DFT results

Within MACE-MPA-0 (machine-learned potential), Pb2CrSe2Te (P3m1) (remark: doubtful: it relaxed to a cell whose proportions differ from the given one's by over 8%) is found to have a V/N of 27.3 Å³ per atom.
Hf2ZrTiO8 (Pmm2) was studied in SevenNet-0 (machine-learned potential), where its V/N equals 11.1 Å³ per atom.
Within MACE-MPA-0 (machine-learned potential), sylvite (potassium chloride) (under 2 GPa) is found to have a V/N of 29.6 Å³ per atom. As measured, KCl (Fm-3m) at ambient pressure has a volume of 31.15 Å³/atom (diffraction).
Within PET-MAD-S 1.6+D3(BJ) (machine-learned potential), Y2Sc3N5 (C2/m) is found to have a V/N of 12.5 Å³ per atom.
Sc5GaN6 (P4/mmm) (+2% biaxial strain in the (001) plane) was studied in DFT-PBEsol, where its V/N equals 11.3 Å³ per atom.
Within MACE-MPA-0 (machine-learned potential), CaB2SnO6 (R-3) is found to have a V/N of 11.4 Å³ per atom. In experiments on it, the volume is 10.96 Å³/atom (diffraction).
Co5Pd (P-3m1) (-1.6% strain applied along the [1-100] axis) was studied in MACE-MPA-0 (machine-learned potential), where its V/N equals 11.7 Å³ per atom.
Within DFT-PBEsol, ordered PtSi0.5Ge0.5 (Pmc21) is found to have a V/N of 15.5 Å³ per atom.
Within PET-MAD-S 1.6+D3(BJ) (machine-learned potential), TaVSe5 (Pm) (under 1.5 GPa) is found to have a V/N of 25.1 Å³ per atom.
Within PET-OMat-S (machine-learned potential), Ti3Nb2WN6 (Cmmm) is found to have a V/N of 10.3 Å³ per atom.
Within DFT-PBEsol, NaLiTa2O6 (R3) is found to have a V/N of 12.0 Å³ per atom.
Within DFT-r2SCAN, ordered K1.5Li1.5Bi (P-6m2) is found to have a V/N of 34.3 Å³ per atom.
Within DFT-PBEsol, BeGeBi2 (P3m1) is found to have a V/N of 27.5 Å³ per atom.
PtCu (P4/mmm) (at 6 GPa) was studied in DFT-PBEsol, where its V/N equals 12.9 Å³ per atom.
Within DFT-PBE, In4GaAl2P7 (R3m) (+3% strain applied along the [11-20] axis) is found to have a V/N of 24.3 Å³ per atom.
NaScSe2O6 (Pnma) was studied in DFT-r2SCAN, where its V/N equals 14.3 Å³ per atom. Experimentally, it has a volume of 14.24 Å³/atom (298 K, diffraction).